Compound & Symmetry & System & Functional & Remark & Result & expt. \\
\hline
cubic perovskite BaSnO$_3$ & - & uniaxially strained by -0.75% along [110] & DFT (PBEsol) & without LO-TO splitting & highest optical phonon frequency at Γ 623 cm^-1 & BaSnO3 (cubic perovskite, Pm-3m): highest zone-centre phonon 723 cm⁻¹ (single crystal, LO3 mode, flux-grown, far-IR spectroscopy) \\
ScPb$_2$SbO$_6$ & No. 123 & ordered, space group P4/mmm, 33% unlike pairs & rSCAN & - & calculated energy gap 1.94 eV & - \\
In$_2$Fe$_2$CSe & No. 99 & (001) in-plane biaxial strain of -1.6% & PET-OMat-S (machine-learned potential) & - & strain energy 5.644 meV per atom; average in-plane stress (σ$_{xx}$ + σ$_{yy}$)/2 (tensile > 0) -3.082 GPa & - \\
Ta$_6$GaSn & No. 187 & - & PET-OMat-S (machine-learned potential) & without LO-TO splitting & highest optical phonon frequency at Γ 202 cm^-1 & - \\
W$_3$Mo$_2$ & No. 139 & - & EAM (force field) & - & volume 15.8 Å^3/atom & - \\
mullite-type Bi$_2$Al$_4$O$_9$ & - & (001) in-plane biaxial strain of +1% & DFT (PBEsol) & - & distance from O to its farthest first-shell neighbor 2.162 Å; strain along the (001) plane normal -0.481 % & - \\
NbSnSe$_4$ & No. 164 & - & PBE+D3(BJ) & - & volume 23.1 Å^3/atom & - \\
monoclinic HfO$_2$ & - & (001) in-plane biaxial strain of -1.5% & r2SCAN meta-GGA & - & average in-plane stress (σ$_{xx}$ + σ$_{yy}$)/2 (tensile > 0) -6.906 GPa & - \\
MnPt$_2$CoB$_2$ & No. 8 & - & DFT (PBEsol) & - & DOS within ~0.2 eV of E$_F$ 0.739 states/eV per atom; spin polarisation near the Fermi level -25.26 %; maximum local spin moment 2.843 Bohr magnetons & - \\
Cs4BiSbCl12 & P-3m1 & - & MACE-MPA-0 (machine-learned potential) & - & elastic stiffness constant C$_{44}$ 1.74 GPa & - \\
Nb$_2$CoCuSn$_2$ & No. 156 & uniaxially strained by +4.5% along [1$\bar{1}$00] & DFT (PBEsol) & - & unit-cell parameter a 4.492 Å; c-axis lattice parameter 5.712 Å; crystallographic density D$_x$ 9.295 g/cm³; average nearest-neighbor distance 2.645 Å; minimum distance from Cu to its nearest neighbors 2.543 Å; distance from Cu to its farthest first-shell neighbor 2.896 Å & - \\
ZnGeCl$_6$ & - & isolated sheet & PET-OMAD-S (machine-learned potential) & without LO-TO splitting & highest optical phonon frequency at Γ 339 cm^-1 & - \\
Y$_3$ScAl$_2$N$_6$ & No. 47 & - & DFT-LDA & - & calculated smallest direct gap 0.358 eV & - \\
DyTiFe$_5$Co$_6$ & No. 44 & - & DFT (PBE) & - & volume 12.7 Å^3/atom & - \\
MgNd$_2$Cu$_2$ & No. 127 & (001) in-plane biaxial strain of -0.8% & DFT (PBEsol) & - & volume 22.1 Å^3/atom & unstrained MgNd2Cu2 (P4/mbm): volume 23.26 Å³/atom (diffraction) \\
CoPt2NiSi4 & Pm & +1% biaxial strain in the (001) plane & DFT (PBEsol) & - & DOS within ~0.2 eV of E$_F$ 0.259 states/eV per atom; strain energy 2.768 meV per atom; average in-plane stress (σ$_{xx}$ + σ$_{yy}$)/2 (tensile > 0) 3.266 GPa & - \\